InGaS3 [R3c], (0001) in-plane biaxial strain of +3% / GW (G0W0@PBEsol) / computed energy band gap: 0.50 eV; vs experiment: unstrained InGaS3 (P61): band gap = 2.73 eV (imaging spectroscopic ellipsometry)
ordered Ga0.25Sc0.75N [P-43m] / revTPSS / computed energy band gap: 1.93 eV
WO3 [P4/nmm], +4.5% shear, axes [001] and [110] / HSE06@PBE / computed energy band gap: 2.18 eV; vs experiment: unstrained WO3 (P21/c): band gap = 2.7 eV
B4N3Sb [Pmm2] / LDA / computed energy band gap: 0.00 eV
In3GaSe3S [P3m1] / PBE / computed energy band gap: 0.40 eV
cubic Mg2Sn / r2SCAN (remark: doubtful: the gap is so narrow that the bands may be crossed or inverted) / computed energy band gap: 0.12 eV; vs experiment: band gap = 0.33 eV (0 K, indirect)
SiSe2 [Ibam], -3.6% uniaxial strain along [001] / PBE+D3 / computed energy band gap: 1.59 eV; vs experiment: unstrained SiSe2 (phase not stated): band gap = 2.4 eV
GeCO4 [F-43m] / PBEsol+U / computed energy band gap: 3.35 eV